When MnNb2O6 (P42/mnm) is calculated with PBEsol, the electron effective mass is 1.45 m_0.
We ran HSE06 on BaSrAg₂Au₂Sn₂Se₈ (P2) (biaxially strained by +2% in the (001) plane) and found that its theoretical bandgap is 1.07 eV.
When Sc₂AuIn (P4/mmm) is calculated with optB88-vdW, the mean atomic volume is 21.1 Å³/atom.
We ran LAK on Ca₂FeMoO₆ (Fm-3m) and found that its net magnetization is 0.12 μB/atom. Measurements on Ca2FeMoO6 (B-site ordered monoclinic double perovskite, P21/c) find a saturation moment per atom of 0.36 μB (ceramic, 5 K, SQUID magnetometry).
When Mn₇CuO₈ (P4/mmm) (at the lattice parameters of Mg₇CuO₈) is calculated with r²SCAN, the net magnetization is 2.10 μB/atom.
We ran rVV10 on C4H8N10O8 (P-1) (remark: without LO-TO splitting) and found that its top zone-centre optical mode is 3344 cm-1.
We ran HSE06 on V₆NO (R-3) and found that its density of electronic states g(E) within roughly 0.2 eV on either side of the Fermi level is 0.511 states/eV per atom.
We ran r²SCAN+D3(BJ) on C₄H₆Se (C2/c) (remark: doubtful: two programs disagree under rVV10) and found that its cell parameter a is 20.31 Å.
We ran r²SCAN on V₂WGe₂ (P4/mbm) and found that its K0 is 202 GPa.
When Cs₂AuRhF₆ (Fm-3m) (at the lattice parameters of Cs₂AgRhF₆) is calculated with HSE06, the theoretical minimum direct band gap is 2.922 eV and the 50th-percentile optical transition energy is 12.21 eV.
When ScBiS₂ (C2/c) is calculated with LDA (remark: doubtful: it includes the strain energy of another functional's geometry), the enthalpy of formation is -1.39 eV atom⁻¹.
We ran AM05 on MgNbRh₂ (Fm-3m) and found that its mean atomic volume is 15.1 Å³/atom.
When Zr5BSn3 (P63/mcm) (+1% uniaxial strain along [1-100]) is calculated with BEEF-vdW, the density of electronic states g(E) within roughly 0.4 eV on either side of the Fermi level is 0.609 states/eV per atom.
When TlTeS (P2₁/c) is calculated with PBEsol, the enthalpy of formation is -0.04 eV atom⁻¹.
We ran r²SCAN on Ti₃NbMn₄ (Fmmm) and found that its cell parameter a is 5.970 Å, its cell length b is 8.444 Å, its lattice parameter c is 16.88 Å, its density is 7.125 g/cc and its average nearest-neighbor distance ⟨dNN⟩ is 2.575 Å.
We ran HSE06 on LaErLi₂Si₂ (P-3m1) (at the lattice parameters of LaErCu₂Si₂) and found that its density of electronic states g(E) within roughly 0.2 eV on either side of the Fermi level is 0.179 states/eV per atom, its spin polarization around the Fermi energy is 12.61 % and its largest atomic spin magnetic moment is 3.036 Bohr magnetons.
When RbCoO₂ (P6₃/mmc) is calculated with r²SCAN, the second-order elastic constant C13 is 62.27 GPa, the second-order elastic constant C33 is 258.4 GPa, the second-order elastic constant C44 is 60.81 GPa, the Poisson's ratio from the Hill-averaged bulk and shear moduli is 0.248, the speed of sound (longitudinal, polycrystalline) is 6.456 km/s and the transverse wave speed cT in a polycrystalline solid is 3.735 km/s.
We ran SevenNet-0 (machine-learned potential) on ZrRuCo₄ (F-43m) (biaxially strained by -2% in the (001) plane) and found that its E(ε) − E(0) is 6.992 meV per atom and its average of the two in-plane principal stresses (tension taken as positive) is -4.486 GPa.
When Cs₃H₂F (Cmcm) is calculated with r²SCAN, the energy at which optical absorption first reaches 10 per micrometre is 3.993 eV, the reflectance (589 nm) is 7.289 %, the n at 589 nm is 1.740, the k (589 nm) is 0.000, the n at 193 nm is 1.596 and the k (193 nm) is 0.300.
When CoPtAgCu (Pmm2) is calculated with HSE06, the lowest optical-branch frequency at the BZ center (negative for an imaginary mode) is 68.14 cm-1.
When RbZn₄P₃ (R-3m) is calculated with PBEsol+D3(BJ), the enthalpy of formation is -0.21 eV atom⁻¹.
When Tl2LiCrH6 (P-3m1) is calculated with HSE06, the largest atomic spin magnetic moment is 2.931 Bohr magnetons.
We ran HSE06 on MnNi₃S₄ (P-43m) (remark: doubtful: it includes the strain energy of another functional's geometry) and found that its enthalpy of formation is -0.24 eV atom⁻¹.
When Mg3MnN2O (P4/mmm) is calculated with CHGNet 0.3.0 (machine-learned potential), the Hill-averaged shear modulus GH is 46.83 GPa, the Hill-averaged Young's modulus is 120.4 GPa, the second-order elastic constant C11 is 178.8 GPa, the second-order elastic constant C12 is 61.42 GPa, the second-order elastic constant C13 is 47.76 GPa and the second-order elastic constant C33 is 172.8 GPa.
We ran r²SCAN on BeIn₅O₈ (F-43m) and found that its enthalpy of formation is -1.76 eV atom⁻¹.
When η-Mn₃N₂ (ISPIN = 1) is calculated with r²SCAN, the cell parameter a is 2.756 Å, the lattice parameter c is 11.26 Å, the density is 7.492 g/cc and the average nearest-neighbor distance ⟨dNN⟩ is 1.912 Å. Experimentally, Mn3N2 (tetragonal, I4/mmm) has a = 2.974, c = 12.126 Å.
We ran r²SCAN on Li₂Ge₂S₃ (C2/m) (at the lattice parameters of Li₂Ge₂Se₃) and found that its theoretical bandgap is 1.17 eV.
When Li₂MgSiS₄ (I-4) (+2% biaxial strain in (001), no Poisson relaxation) is calculated with HSE06 (remark: doubtful), the direction-averaged hole mass mh (harmonic mean) is 1.316 m_0.
When As₃N₅ (C2/c) is calculated with vdW-DF2, the mean atomic volume is 16.5 Å³/atom.
When ZnTe (P42/mnm) (+1.5% shear strain between [110] and [001]) is calculated with PET-OMat-S (machine-learned potential), the E(ε) − E(0) is 0.389 meV per atom and the τ is 0.271 GPa.
We ran MS-PBEl on 1T-NbSe₂ (P-3m1) (uniaxial strain ε = -2.4% along [1-100]) and found that its density of electronic states g(E) within roughly 0.2 eV on either side of the Fermi level is 0.550 states/eV per atom and its mean magnitude of the group velocity on the Fermi surface is 4.923 10⁵ m/s.
We ran r²SCAN on Mn₂Ta₂CSi₂ (I4/mmm) (remark: doubtful) and found that its K0 is 207 GPa.